Computed values

crystal & space group & case & method & remark & result & experimental value \\
\hline
tetragonal ordered Si1.5Sn0.5C & I-4m2 & at p = 10 GPa & DFT (PBEsol) & - & near-Fermi-level density of states (DOS, window half-width ≈ 0.2 eV) 0.279 states/eV per atom & - \\
orthorhombic SnHgSTe & Pmm2 & - & PET-OMAD-S (machine-learned potential) & - & enthalpy of formation -0.2 eV per atom & - \\
orthorhombic GeSi2O6 & C222 & under uniaxial strain of +1% in the [001] direction, other dimensions fixed & GLLB-SC & - & calculated direct gap Eg,dir 8.101 eV & - \\
Pr2O3 & P-3m1 & - & MS2 & - & calculated band gap 0.3 eV & band gap = 3.9 eV (single crystal, optical absorption edge) \\
orthorhombic ordered Sn0.75Si0.25O2 & Pmmm & Pmmm ordering, 0% unlike pairs & WC & doubtful: it includes the strain energy of another functional's geometry & total energy with respect to the Immm-ordered phase 64.70 meV/atom & - \\
trigonal CsKHfF6 & P3m1 & (0001)-plane biaxial strain: +2.4%, cell clamped out of plane & PET-OMat-S (machine-learned potential) & - & strain energy per atom 3.257 meV/atom; average in-plane stress (tensile positive) 1.058 GPa & - \\
rhombohedral MgGeN2 (magnesium germanium nitride) & R3m & at p = 12 GPa & DFT (PBEsol) & - & calculated direct gap Eg,dir 0.570 eV & MgGeN2 (Pna21): band gap = 4.28 eV (film, optical transmittance) \\
rhombohedral Mn2OS & R-3m & FM & PBE+U & - & magnetic moment 2.5 μB per atom & - \\
tetragonal AgAl3 & I4/mmm & - & DFT (r2SCAN) & - & near-Fermi-level density of states (DOS, window half-width ≈ 0.2 eV) 0.310 states/eV per atom; mean carrier speed at the Fermi energy 13.94 10⁵ m/s & - \\
tetragonal BaCrSb2 & I4/mmm & at p = 6 GPa & DFT (PBE) & - & magnetic moment 0.0 μB per atom & - \\
AuGaTe2 & P-3m1 & - & LDA (VWN) & - & near-Fermi-level density of states (DOS, window half-width ≈ 0.2 eV) 0.456 states/eV per atom; mean carrier speed at the Fermi energy 7.182 10⁵ m/s & - \\
orthorhombic GePbCSn & Pmm2 & - & DFT (PBE) & - & mean atomic volume 24 Å³ per atom & - \\
rhombohedral In4Al3P3As4 & R3m & under biaxial strain of +0.5% in the (0001) plane & DFT (PBE) & doubtful: the gap is so narrow that the bands may be inverted & effective mass of electrons 0.04 mₑ & - \\
SnSSe & - & two-dimensional (2D) nanosheet & rev-vdW-DF2 & - & wavenumber of the lowest-lying optical phonon at the Brillouin zone centre (negative if imaginary) 127.1 cm^-1 & - \\
HfZr & P-6m2 & -4.5% biaxial strain in the (0001) plane & DFT (PBEsol) & without LO-TO splitting & highest-frequency Γ mode without LO–TO splitting 152 cm^-1 & - \\
cubic Laves phase yttrium dialuminide & - & - & DFT (r2SCAN) & - & near-Fermi-level density of states (DOS, window half-width ≈ 0.2 eV) 0.532 states/eV per atom; modulus of rigidity (Hill average) 66.33 GPa; Hill-averaged Young's modulus 158.1 GPa; elastic stiffness constant C11 189.4 GPa; elastic stiffness constant C12 33.34 GPa; elastic stiffness constant C44 59.50 GPa & C11 = 171 GPa \\